Calculated properties

With DFT (LDA), we obtain for VTaRuTiO$_{8}$ [Imm2] (remark: doubtful: it includes the strain energy of another functional's geometry) a Ti$_{2}$TaVO$_{8}$–Ru$_{2}$TaVO$_{8}$ mixing energy (Imm2 endmembers as reference) of 26.10 meV atom⁻¹. With DFT (PBEsol), we obtain for a (110)-oriented film of MgF$_{2}$ (film thickness ~10 Å) an electron affinity χ of 2.9 eV. Calculations on Ni$_{3}$CuPd$_{4}$Mn [Fmm2] with hybrid DFT (HSE06) yield a total magnetic moment per atom of 0.8 μB/atom. Calculations on a $\mathrm{Ar_{i}}$[0] center in In$_{7}$MgSr$_{2}$ [P$\bar{4}$m2] (30-atom host supercell) with DFT (r2SCAN) yield a displacement d$_{max}$ of the most displaced host atom of 1.108 angstrom. With optB88-vdW, we obtain for S substituting for N in Nb2WCN2 [P-6m2] (1 in 8) a density of states within about 0.4 eV of the Fermi energy of 0.278 states/eV per atom. With DFT (PBEsol), we obtain for the Al$_{3}$CuAg$_{4}$(110) surface [P2/m] (9.8-Å-thick slab) a work function Φ of 4.6 eV. Calculations on a $\mathrm{Zn_{Ga}}$ center in a sheet of GaBNP (substituted fraction x = 1/8) with DFT (LDA) (remark: doubtful: it includes the strain energy of another functional's geometry) yield a ΔE$_{sub}$ of 1.3 eV. Calculations on Rh$_{6}$CaGe$_{3}$Sb [P$\bar{6}$m2] with AM05 yield a density of states within about 0.4 eV of the Fermi energy of 0.411 states/eV per atom. Calculations on the (10-10) surface of GaAl2N3 [P31m] (4.7 Å film) with hybrid DFT (HSE06) yield a calculated bandgap of 2.9 eV. In experiments on GaAl2N3 (alloy, P63mc), the band gap is 4.87 eV (film, optical transmittance and reflectance). With r2SCAN+D3(BJ)-ATM, we obtain for a $\mathrm{Ag_{Pd}}$ center in Zn$_{2}$CuPd [P4/mmm] (substituted fraction x = 1/8) a density of states within about 0.4 eV of the Fermi energy of 0.299 states/eV per atom. Calculations on pseudolyonsite (V$_{2}$Cu$_{3}$O$_{8}$) with TASK (remark: not the ground state) yield a largest single-site spin moment (m$_{max}$) of 0.649 μ_B. Calculations on Li4Y3LuPt4Ge4 [P-43m] with DFT (r2SCAN) (remark: doubtful: the cell isn't fully relaxed) yield an average electron effective mass of 0.50 m_0.